Calculations on ZrTi3Si4 (space group Pm) with LDA (remark: doubtful: it includes the strain energy of another functional's geometry) yield an enthalpy of formation of -0.86 eV per atom.

With HSE06@PBE, we obtain for SnCd2MgO4 (space group Amm2, No. 38) (-2% uniaxial deformation along [010]) a calculated Eg (direct) of 1.084 eV.

With PBEsol, we obtain for SnPb5S4Se2 (space group P1, No. 1) ((001) in-plane biaxial strain of +0.5%) (remark: doubtful: the k-mesh, or the interpolation on it, may be too coarse) a minimum first-shell distance around Se of 2.991 angstrom and a longest Se–X distance (X = first-shell neighbor) of 3.068 angstrom.

Calculations on MgLiC12 (space group P6/mmm, No. 191) with r2SCAN (remark: without LO-TO splitting) yield a maximum zone-center phonon frequency (no LO-TO splitting) of 1465 1/cm.

With PBEsol, we obtain for NbW (space group Cmmm, No. 65) (at the lattice parameters of TaNb) an aggregate shear-wave velocity VS of 2.145 km s⁻¹ and a Debye temperature derived from elastic moduli of 276.2 K.

In the lab, SnMnNi2 (Fm-3m) shows a = 6.053 Å (X-ray diffraction). With PBEsol, we obtain for L21 SnMnNi2 a lattice parameter a of 5.959 angstrom, a mass density of 9.133 g cm⁻³, a mean NN distance of 2.581 angstrom, a minimum first-shell distance around Sn of 2.581 angstrom and a longest Sn–X distance (X = first-shell neighbor) of 2.581 angstrom.

With PBEsol, we obtain for C54 TiSi2 (space group Fddd, No. 70) a longest Si–X distance (X = first-shell neighbor) of 2.771 angstrom.

Calculations on PbPt2Co2Ge (space group P-6m2, No. 187) with PBEsol yield a mass density of 14.21 g cm⁻³, a mean NN distance of 2.523 angstrom, a lattice parameter a of 4.410 angstrom, a lattice parameter c of 5.465 angstrom and an average Pb-site bond length (11 nearest neighbors) of 2.802 angstrom.

Calculations on NbTaCN (space group Pm, No. 6) ([100] axis strained by +3%, remaining dimensions unchanged) with PBEsol yield a density of states within about 0.2 eV of the Fermi energy of 0.600 states/eV per atom, a total energy per atom referenced to zero strain of 8.838 meV atom⁻¹ and an applied uniaxial stress (σ > 0 for tension) of 7.329 GPa.

Calculations on LuAlSi2O7 (space group C2/c) with HSE06 yield a calculated band gap of 6.25 eV.

With HSE06@PBE, we obtain for BiTl3Cl6 (space group Fm-3m, No. 225) a calculated band gap of 2.15 eV.

In the lab, unstrained BiBa2SbO6 (Fm-3m) shows a volume of 15.79 Å³/atom (diffraction). Calculations on BiBa2SbO6 (space group Fm-3m, No. 225) ((001) in-plane biaxial strain of -1.2%) with PBEsol+D3 yield a volume of 15.5 A^3/atom.

Calculations on ordered YTa0.5Nb0.5O4 (space group C2, No. 5) ([010] axis strained by +3%, remaining dimensions unchanged) with r2SCAN yield a mean NN distance of 1.960 angstrom, a minimum first-shell distance around Ta of 1.872 angstrom and a longest Ta–X distance (X = first-shell neighbor) of 1.939 angstrom.

With MACE-MPA-0 (machine-learned potential), we obtain for a sheet of SnGeS2Se2 an average in-plane Young's modulus Y2D of 57.85 N/m.

Calculations on ordered W0.5Mo0.5SSe (space group P-6m2, No. 187) with GFN1-xTB (tight binding) yield a volume of 18.2 A^3/atom.

Calculations on Ba2LaTaO6 (space group C2/m) (+2% biaxial strain in the (001) plane) with PET-MAD-S 1.6 (machine-learned potential) yield a total energy per atom referenced to zero strain of 6.685 meV atom⁻¹ and a mean in-plane stress σ∥ (positive = tensile) of 3.313 GPa.

With PBE, we obtain for Sc4RuNi6Al6 (space group Im-3m) a largest local spin magnetic moment μ_spin of 0.000 Bohr magnetons.

Calculations on MoTa2CN2 (space group P-6m2, No. 187) with optB88-vdW yield a density of states within about 0.2 eV of the Fermi energy of 0.317 states/eV per atom.

Calculations on Na2SnWO6 (space group R-3) (-0.75% biaxial strain in the (0001) plane) with PBEsol yield a total energy per atom referenced to zero strain of 1.294 meV atom⁻¹ and a mean in-plane stress σ∥ (positive = tensile) of -2.129 GPa.

Calculations on ZnGeO2 (space group P4/nmm, No. 129) (at the lattice parameters of SnGeO2) with LDA yield a hole effective mass mh* harmonically averaged over directions of 0.994 mₑ.

Calculations on AlBaGe (space group P-6m2, No. 187) ((0001) in-plane biaxial strain of +1.5%) with PBEsol yield a volume of 28.2 A^3/atom.

Calculations on SnCdCu2O4 (space group P-3m1, No. 164) (pressurized to 4 GPa) with PBEsol yield a volume of 13.9 A^3/atom.

With PBEsol, we obtain for SrCd2As2 (space group P-3m1) (-2.4% biaxial strain in the (0001) plane) (remark: without LO-TO splitting) a maximum zone-center phonon frequency (no LO-TO splitting) of 184 1/cm.

With PBE+D3, we obtain for Al5Cd (space group P2/m, No. 10) a volume of 17.2 A^3/atom.

With PBE, we obtain for ordered InAs0.25P0.75 (space group Cc, No. 9) a volume of 27.1 A^3/atom.

With PBE, we obtain for Ru3Mn (space group Pmmm, No. 47) a density of states within about 0.2 eV of the Fermi energy of 1.108 states/eV per atom, a Fermi velocity averaged over the Fermi surface of 3.908 10⁵ m/s, a spin polarization P close to the Fermi level of 6.24 % and a largest local spin magnetic moment μ_spin of 1.908 Bohr magnetons.

Calculations on NiCoCu2F6 (space group R-3, No. 148) with PBE+U yield a volume of 11.9 A^3/atom.

With MACE-MPA-0 (machine-learned potential), we obtain for Al2ScYO6 (space group P-3m1, No. 164) a volume of 11.3 A^3/atom.

With PBE, we obtain for PdPtTe2Se2 (space group Pm, No. 6) an enthalpy of formation of -0.34 eV per atom.

With PBE0, we obtain for SnSi3O8 (space group C2) a calculated Eg (direct) of 6.046 eV.

With PET-OMat-S (machine-learned potential), we obtain for MoWC (space group P3m1, No. 156) (-3% uniaxial deformation along [1-100]) a total energy per atom referenced to zero strain of 14.04 meV atom⁻¹ and an applied uniaxial stress (σ > 0 for tension) of -11.68 GPa.

Calculations on Ni2FeMn (space group Pmmm, No. 47) with MEAM (force field) yield a volume of 11.6 A^3/atom.